| Compound | Symmetry | System | expt. | Theory | Remark | V/N [Å^3/atom] |
|---|---|---|---|---|---|---|
| monoclinic Sc3Te2Se2 | No. 12 | - | - | hybrid DFT (HSE06) | - | 25 |
| monoclinic Ba2PbTeO6 | No. 12 | - | - | DFT-PBEsol | - | 16 |
| tetragonal Ta6VCrMn8 | No. 139 | - | - | DFT (r2SCAN) | - | 13 |
| triclinic C20H13Br2As | No. 2 | - | - | r²SCAN+D3(BJ) | - | 12 |
| tetragonal FrLiHgS2 | No. 119 | - | - | DFT (r2SCAN) | - | 27 |
| tetragonal Ru3Ni3GeSi5 | No. 99 | - | - | DFT (r2SCAN) | - | 12 |
| rhombohedral Mn6Zn7 | No. 166 | - | - | MACE-MPA-0 (machine-learned potential) | not the ground state | 14 |
| Y2FeMoCSi2 | Cm | - | - | HSE12+SOC | - | 16 |
| monoclinic C6F4I2 | No. 14 | - | volume 17.39 Å³/atom (180 K, diffraction) | r²SCAN+D3(BJ) | - | 18 |
| tetragonal Ni5GaP | No. 123 | - | - | OFR2 | - | 11 |
| CeNiCd | P-62m | - | - | DFT-PBEsol | - | 20 |
| Co5CuAl6 | Cmmm | - | - | DFT (r2SCAN) | doubtful | 12 |
| monoclinic Sc2SSeTe | No. 6 | - | - | PET-OMat-S+D3(BJ) (machine-learned potential) | - | 24 |
| BaGa2Te4 | Cccm | - | - | DFT (r2SCAN) | - | 36 |
| cubic UPt4Au | No. 216 | - | - | PET-OMat-S (machine-learned potential) | - | 18 |
| cubic ZnCu3O4 | No. 223 | - | - | DFT (r2SCAN) | - | 10 |
| C2Cl6Se | P21/m | at 3 GPa | - | PET-OMat-S+D3(BJ) (machine-learned potential) | - | 21 |
| monoclinic Cu4AgAl | No. 12 | - | - | DFT-PBEsol | - | 13 |
| monoclinic LiAuH2S2 | No. 6 | - | - | DFT-PBEsol | - | 15 |
| hexagonal SrSc2HfO6 | No. 187 | - | - | PET-OMat-S (machine-learned potential) | - | 15 |
| orthorhombic Mn2IrCo2PdGa2 | No. 47 | - | - | MACE-MPA-0 (machine-learned potential) | - | 13 |
| orthorhombic BaCuZn2 | No. 63 | (100) in-plane biaxial strain of +2% | - | DFT-PBEsol | - | 22 |
| cubic Ni2CuSn | No. 225 | uniaxial strain ε = +1% along [110] | unstrained Ni2CuSn (Fm-3m): volume 13.05 Å³/atom (diffraction) | hybrid DFT (HSE06) | - | 13 |
| orthorhombic MoMn2AlB4 | No. 47 | - | - | DFT (r2SCAN) | - | 9 |